Calculations on RhPt12Sn3 (space group P4/mmm) with r2SCAN yield a calculated electronic band gap E_g with SOC included of 0.00 eV.
With r2SCAN, we obtain for ZrAu2Zn6 (space group C2/m) a calculated electronic band gap E_g with SOC included of 0.00 eV.
Calculations on Ti4Sn2BN (space group P-3m1) with r2SCAN yield a calculated electronic band gap E_g with SOC included of 0.00 eV.
With r2SCAN, we obtain for Ba2Ca3Au4 (space group P21/c) a calculated electronic band gap E_g with SOC included of 0.00 eV.
Calculations on Y10NiSb5 (space group Pmc21) with r2SCAN+rVV10 yield a calculated electronic band gap E_g with SOC included of 0.00 eV.
With r2SCAN, we obtain for TiTa (space group P4/nmm) a calculated electronic band gap E_g with SOC included of 0.00 eV.
With r2SCAN, we obtain for Fe4Ni3Pt (space group Pmma) a calculated electronic band gap E_g with SOC included of 0.00 eV.
With r2SCAN, we obtain for HfTaGa (space group Ima2) a calculated electronic band gap E_g with SOC included of 0.00 eV.
Calculations on CaAu2ZnAl2 (space group P-3m1) with r2SCAN yield a calculated electronic band gap E_g with SOC included of 0.00 eV.
With r2SCAN, we obtain for PtSn4-type IrSn4 a calculated electronic band gap E_g with SOC included of 0.00 eV. Measurements on IrSn4 (I41/acd) find a band gap of 0 eV (a metal, no gap).
With r2SCAN, we obtain for Ca2AuGa7 (space group P4mm) a calculated electronic band gap E_g with SOC included of 0.00 eV.
Calculations on Ba2Au7Bi (space group P-4m2) with HSE06 yield a calculated electronic band gap E_g with SOC included of 0.00 eV.
Calculations on BiCu2Se3 (space group C2/m) with r2SCAN+rVV10 yield a calculated electronic band gap E_g with SOC included of 0.00 eV.
Calculations on RhPdSb (space group P4/nmm) with HSE06 yield a calculated electronic band gap E_g with SOC included of 0.00 eV.
Calculations on Ta2Pd9Zn (space group P4/mmm) with r2SCAN yield a calculated electronic band gap E_g with SOC included of 0.00 eV.
Calculations on BaSn2P2 (space group R-3m) with r2SCAN+rVV10 yield a calculated electronic band gap E_g with SOC included of 0.00 eV.
Calculations on orthorhombic WP2 with HSE06 yield a calculated electronic band gap E_g with SOC included of 0.00 eV. As measured, it has a band gap of 0 eV (a metal, no gap).
Calculations on Pd2BiSb (space group Pbcm) with HSE06 yield a calculated electronic band gap E_g with SOC included of 0.00 eV.
Calculations on Sc3MgAu4 (space group R-3m) with r2SCAN yield a calculated electronic band gap E_g with SOC included of 0.00 eV.
Calculations on CuTa2Se6 (space group C2/m) with r2SCAN+rVV10 yield a calculated electronic band gap E_g with SOC included of 0.00 eV.
Calculations on Ta8W2Mo (space group C2/m) with r2SCAN yield a calculated electronic band gap E_g with SOC included of 0.00 eV.
With r2SCAN, we obtain for Ta3V3Pt2 (space group R32) a calculated electronic band gap E_g with SOC included of 0.00 eV.
With HSE06, we obtain for Sr5Fe4WO15 (space group C2/m) a calculated electronic band gap E_g with SOC included of 0.60 eV.
With HSE06, we obtain for SrPd4SnP2 (space group P4/mmm) a calculated electronic band gap E_g with SOC included of 0.00 eV.